First-principles data

- rhombohedral rhenium diboride (R-3m): DFT-r2SCAN net spin moment 0.00 μB/atom
- half-Heusler LiMgSb (F-43m): r2SCANh cell volume per atom 24.0 Å^3/atom
- tetragonal Ta₄Ni₂C₃ (P4/mmm): DFT-r2SCAN formation energy -0.46 eV per atom
- orthorhombic HfTi₂N₂ (Immm): DFT-r2SCAN mass per unit volume 8.16 g/cm3, energy relative to competing phases -29 meV/atom, cohesive energy 6.74 eV per atom, D(EF) 0.40 per eV per atom
- YWO4Cl (C2/m): DFT-r2SCAN cell volume per atom 17.4 Å^3/atom
- orthorhombic Co₂F₅ (Immm): r2SCAN+U mass per unit volume 3.98 g/cm3, energy relative to competing phases 59 meV/atom
- hexagonal Ti₂WC₃ (P6₃/mmc), ion: Cu, by: interstitial, directions: 1: a learned potential (on structures that it relaxed and DFT didn't) activation energy for interstitial copper hopping from a machine-learning force field 1.79 eV
- Bi2Cu3Te3I3 (P31m): DFT-HSE06 computed VBM–CBM gap 1.58 eV
- trigonal dysprosium triiodide (P-31m): rev-vdW-DF2 cell volume per atom 41.6 Å^3/atom
- Ba2CdS3 (Cmc21): r2SCAN+rVV10 net spin moment 0.00 μB/atom
- orthorhombic Pa₂Sc₂ZrPt₅ (Cmcm): DFT-r2SCAN formation energy -1.16 eV per atom
- KCd2Zn2Sb3 (P63/mmc): DFT-HSE06 computed VBM–CBM gap 0.38 eV
- orthorhombic RbRa₂Nb₃O₁₀ (Cmc2₁): DFT-HSE06 computed VBM–CBM gap 4.08 eV
- Ac2CoMoO6 (P-1): r2SCAN+U net spin moment 0.00 μB/atom
- hexagonal CaZnOSe (P6₃mc): DFT-r2SCAN mass per unit volume 4.45 g/cm3, energy relative to competing phases 24 meV/atom, cohesive energy 4.24 eV per atom
- trigonal Mg₂CdBi₂ (P3m1): DFT-r2SCAN mass per unit volume 6.81 g/cm3, energy relative to competing phases 18 meV/atom, cohesive energy 2.01 eV per atom, D(EF) 0.10 per eV per atom
- cubic ScMgIn (F-43m): DFT-r2SCAN formation energy -0.22 eV per atom
- orthorhombic ZrAsTe (Immm): DFT-r2SCAN modulus of elasticity in shear 52 GPa
- BeInAlS4 (I-4): DFT-HSE06 computed VBM–CBM gap 3.66 eV
- orthorhombic Li₂(N₃)Br (Ibam): DFT-PBE B0 23 GPa
- orthorhombic Co₂MnF₆ (Immm): r2SCAN+rVV10 formation energy -2.45 eV per atom
- orthorhombic Y₄Rh₄Si₇ (Cmcm): DFT-r2SCAN D(EF) 0.503 per eV per atom
- BaTeO3 (R3m): r2SCAN+rVV10 cell volume per atom 17.0 Å^3/atom; vs experiment: BaTeO3 (P21/m): volume = 18.76 Å³/atom (diffraction)
- orthorhombic MnNiPt (Pmma): DFT-PBE mass per unit volume 12.78 g/cm3, energy relative to competing phases 40 meV/atom, cohesive energy 5.01 eV per atom, D(EF) 0.84 per eV per atom